Computed values

With r2SCAN, we obtain for NbO₃Sr (121) in Imma an electron work function of 2.63 eV.

With HSE06, we obtain for Be₂SSe in P4̄m2 an enthalpy of formation of -1.05 eV atom⁻¹.

With r2SCAN+rVV10, we obtain for the (211) surface of (SF3)(BF4) in I23 an E_surf of 0.04 J/m².

With r2SCAN, we obtain for Si₆TaW₂ (201) in C222 an electron work function of 4.42 eV.

With HSE06+D3, we obtain for β-gallium(II) selenide in P6₃/mmc an average volume per atom of 23.5 Å³/atom. As measured, it has a volume of 24.24 Å³/atom (diffraction).

With r2SCAN, we obtain for TiW2C3 in P63/mmc an average volume per atom of 10.2 Å³/atom.

Calculations on BiSb3 in R-3m with r2SCAN yield a bulk modulus B of 32 GPa.

Calculations on O₉SrV₄ in P4/n (temperature: 300) with Boltzmann equation in PET-OMat, on a structure that the potential relaxed and DFT didn't (remark: without scattering by spins) yield a mean phonon thermal conductivity κph at room temperature from the Peierls-Boltzmann equation with a learned interatomic potential of 4.65 W/(m·K), a largest principal value of the lattice thermal conductivity tensor at room temperature (machine learning interatomic potential, phonon BTE) of 5.61 W/(m·K), a phonon thermal conductivity κph in the direction where it is lowest, from the Boltzmann equation with an ML potential at room temperature of 2.73 W/(m·K), a ratio of maximum to minimum directional lattice thermal conductivity at room temperature from the Boltzmann transport equation with a machine learning interatomic potential of 2.05, a directionally averaged lattice thermal conductivity κL of the isotopically pure crystal at room temperature from the phonon BTE with an ML potential of 4.66 W/(m·K) and a κph(300 K) along a from Boltzmann transport with a machine-learned force field of 5.61 W/(m·K).

With r2SCAN, we obtain for NZr₂ in P4₂/mnm (spin-orbit: if heavy) a ρph(300 K) along the best-conducting direction (r2SCAN, SOC-corrected where applicable) of 15.54 μΩ-cm, a ρ_max/ρ_min over directions (r2SCAN, SOC-corrected where applicable) of 2.82, a phonon-limited resistivity at 77 K from the Ziman formula (r2SCAN, including any spin-orbit correction) of 2.68 μΩ-cm, a d ln ρe-ph/dT at room temperature (r2SCAN, SOC-corrected where applicable) of 0.420 % per K, a r2SCAN Drude scattering time τ of electrons at room temperature, including any SOC correction of 11.3 fs and an unscreened plasma frequency (r2SCAN, spin-orbit corrected where applicable) of 3.98 eV.

Calculations on N₂ScTi in R3̄m with r2SCAN, from the optical spectrum yield a Drude plasma energy ħω_p of 5.74 eV.

With r2SCAN+rVV10, we obtain for Ba₃LaN₈Ti₂Zr₂ in C2/m a calculated bandgap of 0.00 eV.

Calculations on NO₃Sc₄ in Pm3̄m (spin-orbit: if heavy) with linear response in r2SCAN yield a λe-ph of 0.56.

With r2SCAN, we obtain for ilmenite ferrous titanate a calculated smallest valence-to-conduction band separation at the same k-point of 0.18 eV.

Calculations on F₂O₆S₄Te₂ in P1̄ with HSE06+D3 yield an average volume per atom of 17.8 Å³/atom.

With r2SCAN, we obtain for Bi₂O₉W₂ in Pbcn a bulk modulus B of 68 GPa.

Calculations on Bi4Ti3O12 in Pc with r2SCAN+U yield an enthalpy of formation of -2.32 eV atom⁻¹.

With HSE06, we obtain for Sr3Ca2YAlSn5O18 in P21/m an enthalpy of formation of -2.39 eV atom⁻¹.

With DD-r2SCANH with spin-orbit coupling, we obtain for GaHgLiTe₃ in C222₁ an excess of the smallest direct bandgap over the fundamental bandgap at the DD-r2SCANH level of 0.00 eV.

Calculations on rocksalt germanium monoselenide (110) in Fm3̄m with r2SCAN (remark: perhaps lowered by a distortion) yield an E_surf of 0.20 J/m².

Calculations on Gd₂O₃ (gadolinium(III) oxide) in C2/m with r2SCAN yield a maximum local magnetic moment of 6.85 Bohr magnetons, a net magnetization of 0.00 T and an energy of the lowest non-ferromagnetic order relative to the ferromagnetic state of -4 meV per magnetic atom.

Calculations on AuCu₂Se₄V (022̄1) in P3₁ with r2SCAN (remark: may be polar) yield an E_surf of 0.50 J/m².

Calculations on Cd₅Li₆Sb₄Sn in I4̄ with r2SCAN yield a total magnetic moment per atom of 0.00 μB/atom.

With r2SCAN, we obtain for OsSb₃Ta (113) in P4̄c2 (remark: may be polar) an E_surf of 0.67 J/m².

With r2SCAN+D4, we obtain for the (01-14) surface of Y2TaC2 in P-3m1 an E_surf of 1.83 J/m².

With PBEsol, we obtain for BiCl₆Y in R3 a mass per unit volume of 3.17 g cm⁻³ and a decomposition energy (negative if stable) of 6 meV per atom.

With r2SCAN, we obtain for CCoY (012) in Pmmm an E_surf of 1.66 J/m².

Calculations on BC₈PSi₈ in P3m1 (carriers: electrons) with HSE06 yield a minimum vertical separation between the two lowest conduction bands near the CBM (HSE06, up to 5 eV) of 0.40 eV.

Calculations on AlGa₃N₄ in P4̄3m with HSE06 yield a calculated bandgap of 3.63 eV. As measured, AlGa3N4 (alloy, P63mc) has a band gap of 3.95 eV (film, 106 nm, 300 K, spectroscopic ellipsometry).

With r2SCAN+rVV10, we obtain for RuAs4 in C2/m a total magnetic moment per atom of 0.00 μB/atom.

Calculations on Li₂MgSe₂ in R3m with r2SCAN yield a r2SCAN high-frequency relative permittivity of 4.43.

Calculations on CaFe₃O₁₂Ti₄ in R3 with r2SCAN+U yield a bulk modulus B of 208 GPa.

With r2SCAN, we obtain for B₂C₁₄Ca in Pm an enthalpy of formation of -0.09 eV atom⁻¹.